Computed values

Q: What does PBEsol give for wurtzite-derived MgGeN2 (-0.75% uniaxial strain along [001])?
A: The lattice parameter a is 5.505 Å, the b lattice parameter is 6.636 Å, the unit cell dimension c is 5.135 Å, the ρ_calc is 4.425 g/cm³, the mean distance to the closest neighbouring atom is 1.911 Å and the shortest Ge nearest-neighbour distance is 1.851 Å.
Experimentally, MgGeN2 (wurtzite-derived orthorhombic, Pna21) has a = 5.494, b = 6.611, c = 5.166 Å (powder, on the paper's own axes). Experimentally, unstrained MgGeN2 (Pna21) has a density of 4.41 g/cm³ (X-ray density, X-ray powder diffraction).

Q: What does SevenNet-l3i5 (machine-learned potential) give for MnFe2NiB2 in Cmm2?
A: The bulk modulus B is 242 GPa.

Task: estimate the PET-OMat-S (machine-learned potential) result for orthorhombic CdAu2Co4Li in Pmmm.
Answer: bulk modulus B 114 GPa

Q: What does PBE give for tetragonal Cs2Ge2Cl3Br3 in P4mm?
A: The calculated E_gap is 0.54 eV.

Q: What does revPBE+D3(BJ) give for a sheet of AgP2BiSe6 (remark: doubtful)?
A: The ionization energy is 5.65 eV.

Q: What does PBE give for hexagonal Nb6TaN7 in P-6m2 (-1.2% biaxial strain in the (0001) plane)?
A: The elastic strain energy is 7.505 meV atom⁻¹ and the mean in-plane normal stress in the tension-positive convention is -9.119 GPa.

Q: What does PET-OMat-S (machine-learned potential) give for rhombohedral CuAuLi4Sb2 in R3m (+1% biaxial strain in the (0001) plane)?
A: The lowest q = 0 optical phonon frequency ν_opt (minus sign if imaginary) is 35.72 cm-1.

Task: estimate the PBE result for VN in P63/mmc.
Answer: DOS(EF) 0.553 states/eV per atom, Fermi-surface average of vF 2.378 10⁵ m/s and E − E(WC-type) 109.6 meV atom⁻¹

Task: estimate the WC result for tetragonal ordered Hf0.5Ti0.5N in P4/mmm.
Answer: D(E) averaged from about 0.2 eV below to about 0.2 eV above EF 0.392 states/eV per atom and Fermi-surface average of vF 7.659 10⁵ m/s

Q: What does PBEsol give for cubic HgMoTa2 in Fm-3m?
A: The DOS(EF) is 0.323 states/eV per atom and the Fermi-surface average of vF is 2.813 10⁵ m/s.

Q: What does PBE give for trigonal CrMo5Ti2N8 in P3m1?
A: The mean atomic volume is 9.8 Å³ per atom.

Task: estimate the HSE06 result for SnSi11 in Cm (remark: doubtful: the step to a band edge, which was taken from another method's bands, may not hold here).
Answer: calculated E_gap 0.61 eV

Task: estimate the SevenNet-0 (machine-learned potential) result for CaIrO3 in Cmcm.
Answer: mean atomic volume 11.7 Å³ per atom
As measured, it has a volume of 11.31 Å³/atom (293 K, diffraction).

Q: What does PBEsol give for cubic Na3AsSe3 in P213 (+2.4% biaxial strain in the (001) plane)?
A: The elastic strain energy is 2.064 meV atom⁻¹ and the mean in-plane normal stress in the tension-positive convention is 0.722 GPa.

Q: What does PBEsol give for NaLiS2 in P63/mmc (-1.6% uniaxial strain along [1-100])?
A: The conduction-band effective mass is 0.36 mₑ.

Q: What does PBE give for tetragonal Fe9LaGe4 in I4/mcm?
A: The total magnetic moment per atom is 1.24 Bohr magnetons per atom.